Compound; Symmetry; System; Theory; Remark; Result; lab value
cubic Sc3InS; #221; -; PBEsol; -; "near-Fermi-level density of states (DOS, window half-width ≈ 0.2 eV) 0.526 states/eV per atom; VRH shear modulus G 51.12 GPa; isotropic Young's modulus in the Voigt–Reuss–Hill (VRH) scheme 127.2 GPa; C11 210.7 GPa; C12 18.97 GPa; C44 32.62 GPa"; -
InAl2NAs2; P3m1; +3% biaxial strain in the (0001) plane; LDA; -; average volume per atom 20.6 Å^3/atom; -
InGaAsP; P-4m2; -1.5% uniaxial strain along [001]; PET-OMat-S (machine-learned potential); without LO-TO splitting; ω_max(Γ) 326 cm-1; -
cubic V6InSb; #200; -; PBEsol; -; "Hill-averaged Poisson ratio 0.415; longitudinal wave velocity of the polycrystalline aggregate 5.345 km s⁻¹; polycrystalline transverse sound velocity 2.032 km s⁻¹; θ_D from elastic constants 280.6 K"; -
hexagonal BaTiAs2; #194; -; HISS; -; wavenumber of the lowest-lying optical phonon at the Brillouin zone centre (negative if imaginary) 67.72 cm-1; -
two-layer pseudowollastonite (monocalcium silicate); -; [001] axis strained by +2.4%, remaining dimensions unchanged; PBEsol; -; static relative permittivity 11.4; unstrained CaSiO3 (α, C2/c): static permittivity 6.82 (ceramic, at microwave frequency)
tetragonal MgSO4 (anhydrous magnesium sulfate); #141; -; AM05; doubtful: it includes the strain energy of another functional's geometry; E_f -1.78 eV/atom; MgSO4 (Cmcm): formation enthalpy -2.2195 eV/atom (298 K)
trigonal RaMgPH; #156; -1% (0001) biaxial strain; PET-MAD-S 1.6+D3(BJ) (machine-learned potential); -; wavenumber of the lowest-lying optical phonon at the Brillouin zone centre (negative if imaginary) 107.4 cm-1; -
rhombohedral KClF6; #148; -; r2SCAN+D4; without LO-TO splitting; ω_max(Γ) 572 cm-1; -
L12 Mn3Ge; -; -; r2SCAN; -; "length of lattice vector a 3.784 Å; crystal density 7.279 g/cm^3; average nearest-neighbor distance 2.675 Å"; a = 3.802 Å (powder, X-ray Rietveld refinement)
KTlAu4Nb2S8; Pm; -; PBEsol; -; "crystal density 5.875 g/cm^3; average nearest-neighbor distance 2.459 Å; length of lattice vector a 5.776 Å; b 8.001 Å; c lattice constant 9.284 Å; interaxial angle β in the conventional cell 103.9 deg"; -
cubic Cd3SnSe4; #221; -; HSE06; doubtful: it includes the strain energy of another functional's geometry; enthalpy of mixing ΔH_mix from the Fm-3m end members CdSe and SnSe 7.462 meV per atom; -